Calculated properties

Within r²SCAN, Mn2Ga5 (P4/mbm) (+3.6% biaxial strain in the (110) plane) (remark: doubtful) is found to have an average volume per atom of 15.7 Å³/atom. When unstrained Mn2Ga5 (P4/mbm) is measured, the volume is 15.19 Å³/atom (293 K, diffraction). monoclinic gallium aluminum phosphide Ga2AlP3 (Cm) (under 2 GPa) was studied in CHGNet 0.3.0 (machine-learned potential), where its average volume per atom equals 20.3 Å³/atom. Within GGA-PBEsol, trigonal zinc sulfide ZnS (P3m1) is found to have an average volume per atom of 19.2 Å³/atom. Experimentally, ZnS (10-layer polytype, P63mc) has a volume of 19.76 Å³/atom (diffraction). tetragonal potassium strontium phosphide KSrP (P4/nmm) was studied in r²SCAN, where its formation energy per atom equals -0.87 eV/atom.